Calculated properties

SC16 GaAs, +2% axial strain in the [110] direction by HISS -> volume 21.0 Å³/atom [lab value: unstrained GaAs (F-43m): volume = 22.59 Å³/atom (diffraction)]